Compound; Symmetry; System; Method; Remark; Result; experimental value
MoNbCN; R3m; at 3 GPa; GGA-PBE; -; "unit cell dimension a 3.127 Å; lattice parameter c 15.26 Å; crystal density 8.282 g/cm3; ⟨dNN⟩ 2.140 Å; shortest Nb nearest-neighbour distance 2.189 Å; longest Nb–X distance (X = first-shell neighbor) 2.206 Å"; -
trigonal TiZrHfPb3O9; P3m1; -1% biaxial strain in the (0001) plane; r2SCAN meta-GGA; -; "unit cell dimension a 5.710 Å; lattice parameter c 7.217 Å; crystal density 8.827 g/cm3; ⟨dNN⟩ 2.076 Å; shortest Ti nearest-neighbour distance 1.903 Å; strain component in the direction normal to (0001) 0.772 %"; -
orthorhombic AlB3N4; Imm2; at 0.5 GPa; PBE+D3(BJ); -; "unit cell dimension a 2.638 Å; cell parameter along the b axis 12.49 Å; lattice parameter c 4.708 Å; crystal density 2.471 g/cm3; ⟨dNN⟩ 1.499 Å; shortest B nearest-neighbour distance 1.366 Å"; -
hexagonal MoTiN2; P63/mmc; -1% biaxial strain in the (0001) plane; GGA-PBE; -; "unit cell dimension a 2.834 Å; lattice parameter c 11.22 Å; crystal density 7.316 g/cm3; ⟨dNN⟩ 2.145 Å; shortest N nearest-neighbour distance 2.135 Å; longest N–X distance (X = first-shell neighbor) 2.174 Å"; -
tetragonal WSnO5; I4mm; at 3 GPa; GGA-PBE; -; "unit cell dimension a 5.309 Å; lattice parameter c 9.151 Å; crystal density 4.925 g/cm3; ⟨dNN⟩ 1.855 Å"; -
rhombohedral CrVCN; R3m; at 5 GPa; GGA-PBE; -; "unit cell dimension a 2.929 Å; lattice parameter c 14.05 Å; crystal density 6.154 g/cm3; ⟨dNN⟩ 2.024 Å; mean bond length between the V site and its 6 nearest neighbours 2.062 Å"; -
rhombohedral ordered Na0.5Li0.5Cl0.5Br0.5; R3m; -2.25% uniaxial strain along [0001]; GGA-PBE; -; "unit cell dimension a 3.975 Å; lattice parameter c 19.12 Å; crystal density 2.767 g/cm3; ⟨dNN⟩ 2.736 Å; shortest Na nearest-neighbour distance 2.804 Å; longest Na–X distance (X = first-shell neighbor) 2.941 Å"; -
AuIn4; Ccce; +1.5% biaxial strain in the (001) plane; GGA-PBE; -; "unit cell dimension a 6.523 Å; cell parameter along the b axis 12.57 Å; lattice parameter c 6.437 Å; crystal density 8.255 g/cm3; ⟨dNN⟩ 2.906 Å; shortest Au nearest-neighbour distance 2.906 Å"; -
rhombohedral Al2Ti5C3; R-3m; -2% biaxial strain in the (0001) plane; GGA-PBE; -; "unit cell dimension a 3.013 Å; lattice parameter c 49.06 Å; crystal density 4.254 g/cm3; ⟨dNN⟩ 2.244 Å; shortest Al nearest-neighbour distance 2.884 Å; longest Al–X distance (X = first-shell neighbor) 3.013 Å"; unstrained Al2Ti5C3 (R-3m): a = 3.064, c = 48.23 Å (powder, X-ray diffraction)
tetragonal Ni3Pt3Fe2; P4mm; +2% uniaxial strain along [001]; GGA-PBEsol; doubtful; "unit cell dimension a 3.691 Å; crystal density 14.50 g/cm3; ⟨dNN⟩ 2.522 Å; avg. transverse strain εT -1.316 %"; -
monoclinic NiRuGeSi; Pm; -; GGA-PBE; -; "unit cell dimension a 5.677 Å; cell parameter along the b axis 3.109 Å; lattice parameter c 6.196 Å; crystal density 7.910 g/cm3; ⟨dNN⟩ 2.377 Å; cell angle beta (conventional cell) 90.12 °"; -
tetragonal ordered NaTa0.5Nb0.5O3; P4/mmm; -; GGA-PBEsol; -; "unit cell dimension a 3.944 Å; lattice parameter c 7.887 Å; crystal density 5.628 g/cm3; ⟨dNN⟩ 2.130 Å; shortest Na nearest-neighbour distance 2.771 Å; longest Na–X distance (X = first-shell neighbor) 2.807 Å"; -
monoclinic CoTlCs2F6; C2/m; -; PBE+U; -; "unit cell dimension a 9.243 Å; cell parameter along the b axis 9.348 Å; lattice parameter c 6.562 Å; cell angle beta (conventional cell) 134.6 °"; -
rhombohedral Ti4Zr3N7; R3m; +1.5% uniaxial strain along [0001]; GGA-PBE; -; "unit cell dimension a 3.106 Å; lattice parameter c 54.13 Å; crystal density 6.204 g/cm3; ⟨dNN⟩ 2.192 Å; shortest Zr nearest-neighbour distance 2.268 Å; longest Zr–X distance (X = first-shell neighbor) 2.274 Å"; -
monoclinic Al3As2PO12; C2; -; GGA-PBE; -; "unit cell dimension a 8.802 Å; cell parameter along the b axis 5.154 Å; lattice parameter c 11.36 Å; crystal density 2.925 g/cm3; ⟨dNN⟩ 1.667 Å; cell angle beta (conventional cell) 90.35 °"; -
WTaS4; -; 2D sheet, +0.75% uniaxial strain in its plane, at right angles to a shortest lattice vector; GGA-PBEsol; -; "unit cell dimension a 3.225 Å; cell parameter along the b axis 5.655 Å; ⟨dNN⟩ 2.416 Å; geometric thickness (center to center of the outermost atoms) 3.115 Å; shortest Ta nearest-neighbour distance 2.435 Å; longest Ta–X distance (X = first-shell neighbor) 2.462 Å"; -
Cs2AgGaCl6; P-3m1; +2.4% uniaxial strain along [0001]; GGA-PBE; -; "unit cell dimension a 7.398 Å; lattice parameter c 6.898 Å; crystal density 3.333 g/cm3; ⟨dNN⟩ 2.709 Å; shortest Ag nearest-neighbour distance 2.804 Å; longest Ag–X distance (X = first-shell neighbor) 2.804 Å"; -
TiNbN2; P4/mmm; -1.6% biaxial strain in the (001) plane; GGA-PBEsol; -; "unit cell dimension a 2.999 Å; lattice parameter c 4.318 Å; crystal density 7.218 g/cm3; ⟨dNN⟩ 2.120 Å; shortest N nearest-neighbour distance 2.120 Å; longest N–X distance (X = first-shell neighbor) 2.159 Å"; -
rutile germanium(IV) oxide; P42/mnm; +2% biaxial strain in the (001) plane; GGA-PBEsol; -; "unit cell dimension a 4.524 Å; lattice parameter c 2.860 Å; crystal density 5.938 g/cm3; ⟨dNN⟩ 1.887 Å; shortest O nearest-neighbour distance 1.887 Å; longest O–X distance (X = first-shell neighbor) 1.967 Å"; "unstrained GeO2 (P42/mnm): a = 4.396 Å (298 K, X-ray powder diffraction); unstrained GeO2 (α, tetragonal, P42/mnm): density 6.239 g/cm³ (293 K)"
AlN (aluminium nitride); -; -; DFT-LDA; -; "unit cell dimension a 3.095 Å; lattice parameter c 4.953 Å; crystal density 3.313 g/cm3; ⟨dNN⟩ 1.880 Å"; a = 3.111 Å (wurtzite), density 3.3 g/cm³ (ceramic, 99% purity)
tetragonal Sn2ScKO6; P4/mmm; at 12 GPa; GGA-PBEsol; -; "unit cell dimension a 3.888 Å; lattice parameter c 7.879 Å; crystal density 5.821 g/cm3; ⟨dNN⟩ 2.106 Å; shortest O nearest-neighbour distance 1.969 Å; longest O–X distance (X = first-shell neighbor) 1.980 Å"; -
VCr2AlO6; R3; +2% biaxial strain in the (0001) plane; GGA-PBE; not the ground state; "unit cell dimension a 5.084 Å; lattice parameter c 13.33 Å; crystal density 4.641 g/cm3; ⟨dNN⟩ 1.962 Å; shortest Cr nearest-neighbour distance 1.997 Å; longest Cr–X distance (X = first-shell neighbor) 2.059 Å"; -
monoclinic LiFeP2O7 (lithium iron(III) diphosphate); P21; spins ferromagnetic; GGA-PBE; -; "unit cell dimension a 4.923 Å; cell parameter along the b axis 8.236 Å; lattice parameter c 7.043 Å; crystal density 2.906 g/cm3; ⟨dNN⟩ 1.613 Å; cell angle beta (conventional cell) 108.7 °"; LiFeP2O7 (P21): a = 4.823, b = 8.081, c = 6.942 Å (powder, diffraction, on the paper's own axes)
monoclinic LiSb3O8; P21/c; -; GGA-PBEsol; -; "unit cell dimension a 5.644 Å; cell parameter along the b axis 4.731 Å; lattice parameter c 10.35 Å; crystal density 6.048 g/cm3; ⟨dNN⟩ 1.984 Å; cell angle beta (conventional cell) 96.55 °"; a = 5.602 Å (powder, X-ray diffraction, on the paper's own axes)
monoclinic PdPtSi2; Cc; +1% biaxial strain in the (010) plane; GGA-PBE; -; "unit cell dimension a 7.172 Å; cell parameter along the b axis 12.03 Å; lattice parameter c 5.696 Å; crystal density 9.667 g/cm3; ⟨dNN⟩ 2.454 Å; shortest Si nearest-neighbour distance 2.435 Å"; -
MoReSe3Te; P3m1; at 6 GPa; rev-vdW-DF2; -; "unit cell dimension a 3.307 Å; lattice parameter c 12.41 Å; crystal density 9.133 g/cm3; ⟨dNN⟩ 2.547 Å; shortest Se nearest-neighbour distance 2.515 Å; longest Se–X distance (X = first-shell neighbor) 2.519 Å"; -
trigonal Y2LuLaO6; P3m1; -1.5% biaxial strain in the (0001) plane; GGA-PBE; -; "unit cell dimension a 3.656 Å; lattice parameter c 12.05 Å; crystal density 6.998 g/cm3; ⟨dNN⟩ 2.280 Å; shortest Y nearest-neighbour distance 2.196 Å; longest Y–X distance (X = first-shell neighbor) 2.580 Å"; -
lonsdaleite (carbon); -; +1.6% biaxial strain in the (0001) plane; GGA-PBE; -; "unit cell dimension a 2.553 Å; lattice parameter c 4.181 Å; crystal density 3.380 g/cm3; ⟨dNN⟩ 1.564 Å; shortest C nearest-neighbour distance 1.564 Å; longest C–X distance (X = first-shell neighbor) 1.567 Å"; "unstrained C (P63/mmc): a = 2.52, c = 4.12 Å (diffraction); unstrained C (phase not stated): density 3.5 g/cm³ (293 K, higher of two allotrope values)"
monoclinic CuAgCo2; P2/m; -; GGA-PBEsol; -; "unit cell dimension a 4.387 Å; cell parameter along the b axis 2.591 Å; lattice parameter c 4.555 Å; crystal density 9.756 g/cm3; ⟨dNN⟩ 2.547 Å; cell angle beta (conventional cell) 108.0 °"; -
orthorhombic SnGeO3; Amm2; -; DFT-LDA; -; "unit cell dimension a 3.926 Å; cell parameter along the b axis 5.730 Å; lattice parameter c 5.777 Å; crystal density 6.115 g/cm3; ⟨dNN⟩ 1.954 Å"; -
orthorhombic ordered InSe0.125S0.125Te0.75; Cmm2; at 3 GPa; GGA-PBE; -; "unit cell dimension a 7.022 Å; cell parameter along the b axis 11.48 Å; lattice parameter c 11.35 Å; crystal density 6.512 g/cm3; ⟨dNN⟩ 2.888 Å; shortest In nearest-neighbour distance 2.523 Å"; -
VFe2Ni; R-3m; -; GGA-PBE; -; "unit cell dimension a 5.030 Å; lattice parameter c 18.83 Å"; -